Fe<sub>3</sub>Pd (P-6m2) / PBEsol (remark: doubtful) / magnetic moment per atom: 0.7 μB/atom
CrAl<sub>2</sub>F<sub>9</sub> (P-3m1) / PBE+U / magnetic moment per atom: 0.2 μB/atom
PdNi<sub>5</sub> (R32), ferromagnetic / PBEsol / magnetic moment per atom: 0.6 μB/atom
LaTiAl2O6 (I-42m), at 1.5 GPa / r²SCAN / magnetic moment per atom: 0.1 μB/atom
rhombohedral chromium tribromide, -1% (0001) biaxial strain / vdW-DF-C09 / magnetic moment per atom: 0.8 μB/atom; vs experimental value: unstrained CrBr3 (layered rhombohedral, R-3): saturation moment per atom 0.75 μB (magnetization)
Cs<sub>5</sub>Ni<sub>2</sub>FeO<sub>6</sub> (I-42d) / PBE+U / magnetic moment per atom: 0.1 μB/atom
MnRu<sub>2</sub>Si (Fm-3m), constrained to the MnFe<sub>2</sub>Si lattice / LAK / magnetic moment per atom: 0.8 μB/atom
NiFe2 (Fm-3m) / PBEsol / magnetic moment per atom: 2.1 μB/atom
Fe2CoNiB2 (Fmm2) / LDA (remark: doubtful) / magnetic moment per atom: 0.6 μB/atom
MnNiF<sub>4</sub> (Cmmm) / PBE0 / magnetic moment per atom: 0.5 μB/atom
Ca<sub>4</sub>VNbO<sub>8</sub> (Cmmm) / PBE+U / magnetic moment per atom: 0.0 μB/atom
VNiSi (F-43m), +1.5% biaxial strain in the (111) plane / LDA / magnetic moment per atom: 0.3 μB/atom
Sr₂RuSnO₆ (P4/mbm) / PBEsol / magnetic moment per atom: 0.1 μB/atom
Mn<sub>3</sub>SnO (P-4m2) / HSE06 / magnetic moment per atom: 0.0 μB/atom
Fe<sub>3</sub>Ni<sub>2</sub> (Fmmm) / rSCAN / magnetic moment per atom: 1.9 μB/atom; vs experimental value: Fe0.6Ni0.4 (alloy, Fm-3m): saturation moment per atom 1.673 μB (5 K, SQUID magnetometry)
HfVO4 (P4/mmm) / PBEsol / magnetic moment per atom: 0.2 μB/atom
MnAu (Pm-3m), constrained to the MnZn lattice / AM05 / magnetic moment per atom: 0.0 μB/atom
rhombohedral TiBiFe₂O₆ (R3), P = 9 GPa / SCAN / magnetic moment per atom: 0.0 μB/atom
magnesioferrite (magnesium ferrite) / PBE+U / magnetic moment per atom: 0.0 μB/atom; vs experimental value: saturation moment per atom 0.157 μB (spinel, 0 K)
bcc iron (Im-3m) / rSCAN / magnetic moment per atom: 2.6 μB/atom; vs experimental value: saturation moment per atom 2.2 μB (bcc)
H<sub>2</sub>MnFeO<sub>4</sub> (Pmc2<sub>1</sub>), under an applied pressure of 6 GPa / r²SCAN / magnetic moment per atom: 0.1 μB/atom
RbV3Ge2O9 (P63/mmc) / PBE+U / magnetic moment per atom: 0.4 μB/atom
awaruite (Ni<sub>3</sub>Fe), under an applied pressure of 2.5 GPa / LDA / magnetic moment per atom: 1.1 μB/atom; vs experimental value: Ni3Fe (Cu3Au type, Pm-3m) at ambient pressure: saturation moment per atom 1.2 μB (ordered, approximate)
FeMn<sub>2</sub>ReO<sub>6</sub> (P2<sub>1</sub>/c) / r²SCAN / magnetic moment per atom: 0.0 μB/atom; vs experimental value: saturation moment per atom 0.5 μB (magnetisation)
ordered Mo<sub>0.5</sub>W<sub>0.5</sub>Sb (P-3m1) / PW91 / magnetic moment per atom: 0.0 μB/atom
MnPS3 (C2/m), +1.5% uniaxial strain along [010] / rev-vdW-DF2 / magnetic moment per atom: 0.0 μB/atom
Fe<sub>8</sub>Co<sub>7</sub>Ni (P4/mmm), under an applied pressure of 6 GPa / LDA (VWN) / magnetic moment per atom: 2.2 μB/atom
cubic PbVO3 (Pm-3m) / r²SCAN / magnetic moment per atom: 0.2 μB/atom
LaCo<sub>3</sub>As<sub>3</sub> (P6<sub>3</sub>/mmc) / PBE / magnetic moment per atom: 0.0 μB/atom
Co<sub>2</sub>AgCu (P-6m2) / PBEsol / magnetic moment per atom: 0.8 μB/atom
MnFe2Co3 (Pmmm) / PBEsol (remark: doubtful) / magnetic moment per atom: 0.8 μB/atom
TlCrW<sub>2</sub>O<sub>8</sub> (P-3m1) / r²SCAN / magnetic moment per atom: 0.2 μB/atom